Computed values

- tetragonal ScCuS2 [P-421m, #113]: r2SCAN meta-GGA lattice constant a 5.994 Å, lattice constant c 3.943 Å, density 4.047 g/cm³, mean distance to the nearest neighbour 2.422 Å
- hexagonal NaBC [P63/mmc, #194], under biaxial strain of -3% in the (0001) plane: r2SCAN+D3(BJ)-ATM lowest optical phonon at the zone centre (negative if imaginary) 167.7 cm⁻¹
- monoclinic SrGeNb2O8 [C2/m, #12], under biaxial strain of -3% in the (001) plane: r2SCAN meta-GGA volume 14.4 Å³/atom
- CaTiF5 [C2/c]: SevenNet-0+D3(BJ) (machine-learned potential) volume 15.1 Å³/atom [experiment: volume 14.94 Å³/atom (293 K, diffraction)]
- CaMoO4 [Cmcm]: DFT-LDA (remark: doubtful: it includes the strain energy of another functional's geometry) formation energy -2.80 eV/atom [experiment: CaMoO4 (I41/a): formation enthalpy -369.5 kcal/mol, or -2.671 eV/atom (298 K)]
- Ca2AuIn3 [Cm]: PET-OMat-S (machine-learned potential) shear modulus (Hill average) 19.24 GPa, Young's modulus (Hill average) 50.63 GPa, Poisson's ratio (Hill average) 0.315, longitudinal speed of sound in a polycrystal 3.297 km/s, transverse speed of sound in a polycrystal 1.712 km/s, elastic Debye temperature 192.1 K
- trigonal BaBePH [P3m1, #156]: MACE-MPA-0 (machine-learned potential) formation energy -0.66 eV/atom
- cubic MgAl3O [Pm-3m, #221]: DFT-LDA (remark: doubtful: the cell is unstable against strain in DFT) elastic constant C11 43.87 GPa, elastic constant C12 80.73 GPa, elastic constant C44 -77.71 GPa